First-principles data

PET-OMat-S (machine-learned potential) predicts that Li₂Cr₃TeO₈ [No. 166] (biaxially strained by +1.5% in the (101̄0) plane) has an atomic volume of 11.6 Å^3/atom. DFT (PBE) gives TaNb₂N₃ [No. 71] a unit-cell parameter a of 3.123 Å, a b-axis lattice constant of 4.415 Å, a c-axis lattice parameter of 9.408 Å, a crystallographic density Dx of 10.47 g/cm^3 and an average nearest-neighbor distance of 2.190 Å. DFT (r2SCAN) predicts that Ba2ZrTiO6 [Fm-3m] (+1.6% biaxial strain in the (110) plane) (remark: without LO-TO splitting) has a highest Γ-point phonon frequency of 755 cm-1. DFT (LDA) predicts that NbMo₂VS₈ [No. 187] has a density of electronic states g(E) within roughly 0.4 eV on either side of the Fermi level of 0.375 states/eV per atom, a spin polarisation near the Fermi level of -3.86 % and a highest spin moment of any atom of 0.305 Bohr magnetons. HSE06@PBE predicts that LiAuS₂ [No. 15] has a calculated Eg of 1.17 eV. AM05 gives V₅B₂Si T2 phase (biaxially strained by +1% in the (001) plane) a calculated Eg of 0.00 eV. PET-OMat-S (machine-learned potential) predicts that zinc-blende indium bismuthide (biaxially strained by -2.4% in the (110) plane) has an atomic volume of 39.3 Å^3/atom. Experiment gives unstrained InBi (P4/nmm) a volume of 29.88 Å³/atom (diffraction). PBE+U predicts that Sr₃FeO₄F [No. 140] has an atomic volume of 15.1 Å^3/atom. DFT (PBEsol) gives LuIn₂Si [No. 123] an elastic tensor component C33 of 100.9 GPa, an elastic tensor component C44 of 34.24 GPa, a Poisson's ratio νH in the Hill approximation of 0.313, a longitudinal acoustic velocity (polycrystalline average) of 3.712 km s⁻¹, a vt (polycrystal) of 1.937 km s⁻¹ and an elastic Debye temperature θD of 233.9 K. DFT (PBE) gives ordered Cd₀.₂₅Zn₀.₇₅Te [No. 215] an atomic volume of 31.3 Å^3/atom. DFT (r2SCAN) gives CrFeCo₂N₄ [No. 8] (-1.5% equibiaxial strain in (001), other strain components zero) a density of electronic states g(E) within roughly 0.2 eV on either side of the Fermi level of 0.668 states/eV per atom, a strain energy per atom of 8.359 meV/atom and a mean in-plane normal stress in the tension-positive convention of -9.186 GPa. DFT (PBE) predicts that YAgO₃ [No. 185] (at a pressure of 8 GPa) has an atomic volume of 13.3 Å^3/atom. PBE+U gives CaCo₂Ge₂O₈ [No. 9] a highest spin moment of any atom of 3.040 Bohr magnetons. PET-OMAD-S (machine-learned potential) gives ordered LaAl₁.₅In₀.₅ [No. 25] (biaxially strained by +1% in the (001) plane) a strain energy per atom of 1.422 meV/atom and a mean in-plane normal stress in the tension-positive convention of 0.905 GPa. optB86b-vdW gives Sn₂C₃Si₃ [No. 156] (at a pressure of 2 GPa) a density of electronic states g(E) within roughly 0.2 eV on either side of the Fermi level of 0.084 states/eV per atom. DFT (LDA) predicts that a two-dimensional crystal of Zr₂TiSe₆ has a vacuum work function of 5.48 eV.